Calculated properties

According to r²SCAN, Pt₃TiSc₂ (Immm, No. 71) has a V/N of 17.6 Å^3/atom. According to rev-vdW-DF2, Mg2HgZn2S5 (I-4m2) (at 1.5 GPa) has a V/N of 22.1 Å^3/atom. At the GGA-PBEsol level, Co₂CaGe₂ (I4/mmm, No. 139) shows a V/N of 15.6 Å^3/atom. According to MACE-MPA-0 (machine-learned potential), RuIr (Pm3̄m, No. 221) has a V/N of 14.9 Å^3/atom. At the HSE level, BaPbPtO3 (C2/m) (remark: doubtful: this method may have relaxed the cell to another structure than the given one) shows a V/N of 17.2 Å^3/atom. According to r2SCAN+rVV10, NiCaSi₂ (C2/m, No. 12) has a V/N of 17.2 Å^3/atom. At the r2SCANh level, GaAl3P3Sb (Cm) shows a V/N of 22.4 Å^3/atom. At the HSE level, AuTa (Cmmm, No. 65) shows a V/N of 17.3 Å^3/atom. According to r²SCAN, InLaOTe₂ (Aem2, No. 39) has a V/N of 27.0 Å^3/atom. According to rSCAN, ZrMgSb (P4/nmm, No. 129) has a V/N of 23.2 Å^3/atom. According to r²SCAN, NbAu₃Se₂Te₂ (Cmm2, No. 35) has a V/N of 29.3 Å^3/atom. At the GGA-PBEsol level, cesium hexafluoroiodate(V) (R3̄, No. 148) (ε_biax = +1% in the (101̄0) plane) shows a V/N of 19.9 Å^3/atom. At the r2SCAN+D4+SOC level, AuK₂Br₂Cl₂ (Cmmm, No. 65) (ε_biax = -0.5% in the (001) plane) shows a V/N of 30.6 Å^3/atom. Measurements on unstrained ZnS (10-layer polytype, P63mc) find a volume of 19.76 Å³/atom (diffraction). According to HSE, zinc sulphide (P3m1, No. 156) (ε_biax = -0.5% in the (101̄0) plane) has a V/N of 19.9 Å^3/atom. At the r²SCAN level, Zn4Sn3GeN8 (P1) (at 10 GPa) shows a V/N of 12.2 Å^3/atom. According to MACE-MPA-0 (machine-learned potential), Zn₂SbTe (P6̄m2, No. 187) has a V/N of 23.7 Å^3/atom.